DFT results

Calculations on LuOBr (P4/nmm) with HSE06 yield a calculated energy band gap of 5.7 eV. In experiments on BiClTe (P63mc), the band gap is 0.7 eV (polar hexagonal layered, optical spectroscopy). Calculations on BiClTe (P6_3mc) with vdW-DF3-opt2 yield a calculated energy band gap of 1.1 eV. Calculations on CsNaB2Se6 (P1) with DD-r²SCANH with spin-orbit coupling yield a calculated energy band gap of 3.0 eV. With r2SCAN, we obtain for Cu3K2S3 (P-62m) a calculated energy band gap of 0.0 eV. With HSE06, we obtain for NaO3RbSn (C2/c) a calculated energy band gap of 3.8 eV. With DD-r²SCANH with spin-orbit coupling, we obtain for vacancy-ordered double perovskite Br6HfRb2 (Fm-3m) a calculated energy band gap of 5.5 eV. Calculations on AgAlH4 (I-4) with HSE06 yield a calculated energy band gap of 4.3 eV. Calculations on I3SnTl (Cmcm) with HSE06 yield a calculated energy band gap of 2.0 eV. Calculations on IIn3Te4 (Cm) with HSE06 yield a calculated energy band gap of 1.2 eV. Experiment gives BrCrS (Pmmn) an optical gap of 1.34 eV (295 K, exciton resonance from polarised reflectance). Calculations on BrCrS (P4_2/mmc) with HSE06 yield a calculated energy band gap of 1.4 eV. Calculations on As2BaGe (I-42d) with HSE06 yield a calculated energy band gap of 0.6 eV. With HSE06, we obtain for C2InN3 (Ama2) a calculated energy band gap of 2.5 eV. With r²SCAN+rVV10, we obtain for CaI2In2Te3 (P3m1) a calculated energy band gap of 1.1 eV. Calculations on AlCuLuZn (F-43m) with r2SCAN yield a calculated energy band gap of 0.0 eV. With r2SCAN, we obtain for Cs3NaTiO4 (Pnma) a calculated energy band gap of 3.7 eV. With r²SCAN+rVV10, we obtain for Al4C5Zr2 (R-3m) a calculated energy band gap of 0.0 eV.